Task: estimate the PET-OMAD-S (machine-learned potential) result for HfAl4MgN6 (Cm, monoclinic).
Answer: compression modulus 172 GPa

Task: estimate the PET-OMat-S+D3(BJ) (machine-learned potential) result for Ga2S3 (P-3m1).
Answer: compression modulus 54 GPa
In experiments on Ga2S3 (Cc), the bulk modulus is 47 GPa (powder, high-pressure X-ray diffraction).

Task: estimate the r²SCAN result for YCu2Lu (Fm-3m).
Answer: compression modulus 80 GPa

Task: estimate the GGA-PBE result for InP (P6_3mc, hexagonal) (lattice parameters set to InAs values).
Answer: compression modulus 33 GPa
In experiments on unstrained InP (F-43m), the bulk modulus is 72.9 GPa.

Task: estimate the rigid-ion Morse (force field) result for TiSiO4 (P2, monoclinic).
Answer: compression modulus 18 GPa

Task: estimate the GGA-PBEsol result for TiN (Fm-3m) (on the lattice of HfN).
Answer: compression modulus 115 GPa
Experiment gives unstrained TiN (Fm-3m) a bulk modulus of 277 GPa.

Q: What does MACE-MPA-0 (machine-learned potential) give for TaNb2C3 (Cmmm)?
A: The compression modulus is 352 GPa.

Task: estimate the MACE-MPA-0 (machine-learned potential) result for B3 MgTe.
Answer: compression modulus 36 GPa